Ca₃H₂I₄ [I4/mmm, no. 139], at p = 3 GPa; PBE0@PBE; computed Eg 4.10 eV
GeSi₁₁ [Pmm2, no. 25], +2% axial strain in the [010] direction; GW (G0W0 from PBE); computed Eg 0.82 eV
MoSSe [P6̄m2, no. 187], +0.75% (0001) biaxial strain; GFN1-xTB (tight binding) (remark: doubtful: it relaxed to a cell whose proportions differ from the given one's by over 8%); computed Eg 0.43 eV [expt.: MoSSe (Janus 1H monolayer, P3m1): optical gap 1.75 eV (monolayer, 77 K, photoluminescence)]
alpha-sodium metaaluminate [R3̄m, no. 166], -0.5% axial strain in the [11̄00] direction; PBE0@PBE; computed Eg 7.19 eV